{"formula": "LaNiGe", "sg": "P6₃/mmc", "xc": "MACE-MPA-0 (machine-learned potential)", "cell volume per atom [Å³ per atom]": 21.6}
{"formula": "MgCu₅S₅Se", "sg": "P3m1", "xc": "r2SCAN", "cell volume per atom [Å³ per atom]": 18.5}
{"formula": "Zr₄SnC₂Se", "sg": "P6̄m2", "case": "-1.5% biaxial strain in the (0001) plane", "xc": "SevenNet-l3i5 (machine-learned potential)", "cell volume per atom [Å³ per atom]": 17.2}
{"formula": "CuRuNb₂", "sg": "P4/mmm", "xc": "PET-OMat-S (machine-learned potential)", "cell volume per atom [Å³ per atom]": 15.7}
{"formula": "NbMo₂Se₄Te₂", "sg": "P3m1", "xc": "r2SCAN+rVV10", "cell volume per atom [Å³ per atom]": 23.4}
{"formula": "BaSn₂", "sg": "P6/mmm", "xc": "rVV10+SOC", "cell volume per atom [Å³ per atom]": 36.8, "experiment": "BaSn2 (P-3m1): volume 34.65 Å³/atom (293 K, diffraction)"}
{"formula": "Pt₈Sn", "sg": "I4/mmm", "xc": "SevenNet-l3i5 (machine-learned potential)", "cell volume per atom [Å³ per atom]": 16.3}
{"formula": "HfNi₃", "sg": "Pmmn", "xc": "r2SCAN", "cell volume per atom [Å³ per atom]": 12.7}
{"formula": "GaAl₂P₃", "sg": "Cc", "case": "-1% uniaxial strain along [100]", "xc": "PBEsol", "cell volume per atom [Å³ per atom]": 20.3}
{"formula": "Mg₂ZnAl₂", "sg": "P2/m", "xc": "LDA", "cell volume per atom [Å³ per atom]": 17.5}
{"formula": "Ca₂LaInSi", "sg": "I4mm", "xc": "PET-MAD-S 1.6 (machine-learned potential)", "cell volume per atom [Å³ per atom]": 28.8}
{"formula": "Si₂Te", "sg": "Cmcm", "xc": "rVV10", "cell volume per atom [Å³ per atom]": 26.5}